Computed values

| compound | space group | case | functional | result | expt. |
|---|---|---|---|---|---|
| r-boron nitride | - | +2% equibiaxial strain in (0001), other strain components zero | rev-vdW-DF2 | lowest optical phonon at the zone centre (negative if imaginary) 747.5 cm⁻¹ | - |
| CaGa2SiN4 | I-42m | - | r²SCAN | lattice constant a 4.913 Å; lattice constant c 7.742 Å; density 4.685 g/cm³; mean distance to the nearest neighbour 1.874 Å; shortest distance from Ga to its first shell of neighbours 1.990 Å; longest distance from Ga to its first shell of neighbours 1.990 Å | - |
| In2SnSe2Te2 | R3m, #160 | - | HSE06 | calculated band gap 0.00 eV | - |
| Sn3Si6C | Imm2 | at 1 GPa | LDA | density of states within about 0.2 eV of the Fermi level 0.129 states/eV per atom | - |
| BeO (beryllium oxide) | P6_3/m, #176 | - | r²SCAN | calculated band gap 7.09 eV | BeO (wurtzite, P63mc): band gap = 10.6 eV |
| ZnAg3CuHf | R3m, #160 | - | PET-OMat-S (machine-learned potential) | lowest optical phonon at the zone centre (negative if imaginary) -48.08 cm⁻¹ | - |
| AlB3P2As2 | P3m1 | - | HSEsol | volume 14.3 Å³ per atom | - |
| ThNa2P2 | P-3m1, #164 | [0001] axis strained uniaxially by +1.5% | PBEsol | static dielectric constant 21.8 | - |